r²SCAN+D4 gives SbAsO4 (space group P2_1/m, #11) a ΔH_f of -1.41 eV per atom.
r2SCAN predicts that RbKI2O6 (space group R3, #146) has a ΔH_f of -1.00 eV per atom.
r²SCAN+rVV10 predicts that CuRbO (space group I4/mmm, #139) has a ΔH_f of -1.07 eV per atom.
r²SCAN+rVV10 predicts that SbOBr (space group Pbcm) has a ΔH_f of -1.04 eV per atom.
r2SCAN gives InMg2Li (space group F-43m, #216) (spin-unpolarized) a ΔH_f of -0.18 eV per atom.
r2SCAN gives MnPaB2 (space group Pnma, #62) a ΔH_f of -0.43 eV per atom.
r²SCAN+rVV10 gives Al2CuRe2 (space group I4/mmm, #139) a ΔH_f of -0.27 eV per atom.
r²SCAN+rVV10 gives CdNb2Hf (space group Cmm2, #35) a ΔH_f of 0.05 eV per atom.
r²SCAN+rVV10 predicts that BiTlCs2Cl6 (space group Fm-3m, #225) has a ΔH_f of -1.71 eV per atom.
r²SCAN+rVV10 predicts that rubidium fluoroborate (space group I4_1/amd, #141) has a ΔH_f of -3.28 eV per atom. As measured, RbBF4 (Pnma) has a formation enthalpy of -1880 kJ/mol, or -3.247 eV/atom (298.15 K, National Bureau of Standards critical evaluation of thermochemical measurements).
r²SCAN+D4 predicts that AlGa2Se3Br2 (space group P-3m1, #164) has a ΔH_f of -0.89 eV per atom.
r²SCAN+rVV10 predicts that KSnH3 (space group Cm) has a ΔH_f of -0.09 eV per atom.
r2SCAN predicts that IrMg6Ge2H6 (space group P-3m1, #164) has a ΔH_f of -0.32 eV per atom.
r2SCAN predicts that ordered ZnSe0.5S0.5 (space group P-4m2, #115) has a ΔH_f of -0.91 eV per atom.
r²SCAN+rVV10 gives Cu6LaO (space group Cmcm, #63) a ΔH_f of -0.68 eV per atom.
PBEsol predicts that Hg2Sr2SeS3 (space group Pm, #6) has a ΔH_f of -1.11 eV per atom.
r2SCAN gives Ir4Sr3Ge4 (space group I-43m, #217) a ΔH_f of -0.71 eV per atom.
r2SCAN gives Zr3O (space group P-31m, #162) a ΔH_f of -1.47 eV per atom.
r2SCAN predicts that LaTaF8 (space group P-42m) has a ΔH_f of -3.87 eV per atom.
r2SCAN predicts that K2NiF4-type ZrBa2O4 has a ΔH_f of -3.38 eV per atom.
HSE06+D3 gives anhydrous lithium hydroxide (space group P4/nmm, #129) a ΔH_f of -1.66 eV per atom. In the lab, it shows a formation enthalpy of -487.23 kJ/mol (298 K).
r2SCAN predicts that TiPN3 (space group Cmc2_1, #36) has a ΔH_f of -0.92 eV per atom.
r2SCAN predicts that NiFe3Zr2 (space group R-3m, #166) has a ΔH_f of -0.21 eV per atom.
r²SCAN+D3 gives SbClF2 (space group P2_1/m, #11) a ΔH_f of -1.99 eV per atom.